First-principles data

cubic O3SrV by DFT-HSE06 => magnetic moment 0.2 Bohr magnetons per atom
MnSe4Ti [C2/m, #12] by DFT (LDA) => magnetic moment 0.5 Bohr magnetons per atom
Mg4NiO5 [C2/m, #12], parallel spins by DFT-r2SCAN => magnetic moment 0.2 Bohr magnetons per atom
Al5CoRh4 [P4/mmm, #123] by DFT-HSE06 => magnetic moment 0.1 Bohr magnetons per atom
B20 MnSi [P213, #198], uniaxial strain ∥ [001]: +1.5%, transverse dimensions constant by DFT-r2SCAN => magnetic moment 1.0 Bohr magnetons per atom [lab value: unstrained MnSi (cubic B20, P213): saturation moment per atom = 0.2 μB (single crystal, SQUID magnetometry)]
Co3Sr [R-3m, #166] by DFT-HSE06 => magnetic moment 1.3 Bohr magnetons per atom
CoGa2O6 [Pnnm], spins alternating (001) planes by BEEF-vdW => magnetic moment 0.0 Bohr magnetons per atom
Cu2FeGa [P4/mmm, #123] by MS-PBEl => magnetic moment 0.4 Bohr magnetons per atom